MACE-MPA-0 (machine-learned potential) predicts that Ag₂InScO₄ [No. 164] has a formation energy from the elements of -1.80 eV per atom.
PBE predicts that Ag8Cu7Al [P3m1] (+0.75% uniaxial strain along [11-20]) has a strain averaged over the two transverse directions of -0.280 %.
When ScCuO2 (P63/mmc) is measured, the volume is 12.79 Å³/atom (300 K, diffraction). r2SCAN predicts that hexagonal delafossite ScCuO₂ has a volume of 12.7 Å^3/atom.
PBEsol predicts that anti-K2NiF4-type Sr₄Sb₂O (+6.75% shear deformation between [100] and [001]) has a calculated smallest direct gap of 0.968 eV.
rev-vdW-DF2 gives 3R-TaS2 [R3m] a lowest optical-branch frequency at the BZ center (negative for an imaginary mode) of 226.0 1/cm.
PBE+U predicts that Li₆TiCr₂F₁₈ [No. 164] has a largest on-site spin moment of 2.030 Bohr magnetons.
PET-OMAD-S (machine-learned potential) predicts that Ga3N2As [I-4m2] (-4.5% biaxial strain in the (100) plane) has an E_strain of 32.91 meV/atom and an average of the two in-plane principal stresses (tension taken as positive) of -8.828 GPa.
PBEsol gives an ultrathin sheet of MoTeSe (lattice parameters set to SnTeSe values) a density of states within about 0.2 eV of the Fermi energy of 1.021 states/eV per atom, an electron spin polarization in an energy window around E_F of 43.89 % and a largest on-site spin moment of 1.760 Bohr magnetons.